Simulation summary

GaP(0001) slab (R-3m), slab thickness = 6.3 Å | HSE06@PBE | ionization potential: 4.95 eV [observed: GaP (F-43m): ionisation energy = 6 eV (approximate)]
Ga$_{4}$N$_{6}$ScY (Cm), substitutional Zn on the Ga site (site 2 of 2), 25% Zn-doped | DFT-r2SCAN | net spin moment of the cell: 1 μB | largest spin moment on one atom: 0.236 μB
AlLaO$_{3}$ (I4/mcm), neutral Al vacancy defect, 40-site supercell | DFT-PBE | net spin moment of the cell: 2.995 μB | largest spin moment on one atom: 0.198 μB
PdSiTi$_{4}$(11-20) slab (P-6m2), slab thickness = 4.5 Å | PW91 | density of states within about 0.2 eV of the Fermi level: 1.912 states/eV per atom
Li2AgCl3 (Immm), (010) surface, 13.1 Å film | DFT-PBEsol | electron affinity: 2.86 eV
ZrSnS2Se2, sheet | DFT-PBE (remark: doubtful) | work function: 5.95 eV
Ag$_{2}$CuLiLu$_{4}$S$_{8}$ (Cm) | DFT-PBE | hole mass (harmonic mean over directions): 0.586 m_e
Cd$_{4}$SeTe$_{3}$ (P-43m) | DFT-PBE | density: 5.453 g/cm³ | mean distance to the nearest neighbour: 2.776 Å | lattice constant a: 6.523 Å | mean distance from Se to its 4 nearest neighbours: 2.726 Å | mean distance from Te to its 4 nearest neighbours: 2.859 Å
NiPtSi$_{2}$(010) slab (Pmc2$_{1}$), slab thickness = 17.2 Å | DFT-PBE | density of states within about 0.2 eV of the Fermi level: 0.416 states/eV per atom
Sr2HfTiO6 (I4/m) | DFT-PBEsol (remark: doubtful) | hole mass (harmonic mean over directions): 1.797 m_e
Ag$_{3}$KSe$_{2}$(100) slab (C2/m), slab thickness = 22.6 Å | DFT-PBE | surface energy: 0.42 J/m2
Cu(001) slab, slab thickness = 10.9 Å | DFT-PBE | surface energy: 1.45 J/m2 [observed: Cu (Fm-3m): mean surface energy = 1.78 J/m²]
hexagonal close-packed Pd(10-10) slab, slab thickness = 11.8 Å | DFT-PBEsol | density of states within about 0.2 eV of the Fermi level: 2.081 states/eV per atom
Al$_{6}$CoCu$_{2}$Ni(11-20) slab (P3m1), slab thickness = 6.1 Å | DFT-PBEsol (remark: doubtful) | density of states within about 0.2 eV of the Fermi level: 0.483 states/eV per atom
KMnS$_{2}$(001) slab (C2/c), slab thickness = 12.2 Å | DFT-PBE | magnetic moment: 0.60 μB/atom
C$_{3}$Ge$_{3}$Si$_{8}$Sn$_{2}$ (P3m1) | MACE-MPA-0 (machine-learned potential) (remark: doubtful: it relaxed to a cell whose proportions differ from the given one's by over 8%) | shear modulus (Hill average): 16.74 GPa | Young's modulus (Hill average): 46.45 GPa | elastic constant C11: 84.27 GPa | elastic constant C12: 45.15 GPa | elastic constant C13: 74.98 GPa | elastic constant C33: 120.5 GPa
HgMgS$_{2}$(11-20) slab (R3m), slab thickness = 4.1 Å | HSE06@PBE | electron affinity: 3.16 eV
Mg$_{3}$P$_{2}$ (P-3m1) | DFT-PBEsol | lattice constant a: 4.137 Å | lattice constant c: 6.481 Å
CdS$_{4}$Zn$_{3}$ (Amm2) | HSE06+D3(BJ)-ATM | calculated band gap: 3.05 eV [observed: Cd0.25Zn0.75S (alloy, P63mc): band gap = 3.2 eV (film, optical absorption)]
Nb(111) slab, slab thickness = 10.5 Å | DFT-PBE | work function: 3.82 eV [observed: work function = 4.36 eV (bcc, single crystal, (111) face)]
LaO(110) slab (Fm-3m), slab thickness = 9.0 Å | MACE-MPA-0 (machine-learned potential) | surface energy: 1.20 J/m2
As$_{3}$BGaIn (P3m1) | DFT-PBEsol | lattice constant a: 3.890 Å | lattice constant c: 9.763 Å
tetragonal SrTiO3 (I4/mcm) | DFT-PBE (remark: doubtful) | hole mass (harmonic mean over directions): 1.235 m_e
4H-CSi(10-10) slab, 8.1 Å thick hydrogen-passivated film | WC | electron affinity: 2.34 eV